## Rb2KScH6 [No. 225]
DFT-PBE results
volume: 19.4 Å³/atom

## PaO2 [No. 225]
DFT-PBEsol results
volume: 13.1 Å³/atom
lab value: volume = 13.90 Å³/atom (diffraction)

## LaCuOS [No. 187]
PET-MAD-S 1.6 (machine-learned potential) results
volume: 19.9 Å³/atom
lab value: LaCuOS (P4/nmm): volume = 17.00 Å³/atom (diffraction)

## ScGaIn2O6 [No. 146]
DFT (r2SCAN) results
volume: 11.7 Å³/atom

## Li2TaNbO6 [R3]
DFT-PBE results
volume: 11.5 Å³/atom

## CuInSSe [P3m1]
PET-OMAD-S (machine-learned potential) results
volume: 22.6 Å³/atom

## PbPTe3 [No. 148]
rev-vdW-DF2 results
volume: 32.9 Å³/atom

## GeSi3O8 [No. 47]
SevenNet-l3i5 (machine-learned potential) results
volume: 8.4 Å³/atom

## NiCuIn [P3m1]
MACE-MPA-0 (machine-learned potential) results
volume: 14.6 Å³/atom

## Al3GaAs4 [No. 221]
PET-OMat-S (machine-learned potential) results
volume: 18.9 Å³/atom

## beta-Nb2N [P-31m]
DFT-PBEsol results
volume: 13.1 Å³/atom

## wurtzite ZnS [P63mc]
Stillinger-Weber (force field) results
volume: 19.7 Å³/atom
lab value: volume = 19.81 Å³/atom (diffraction)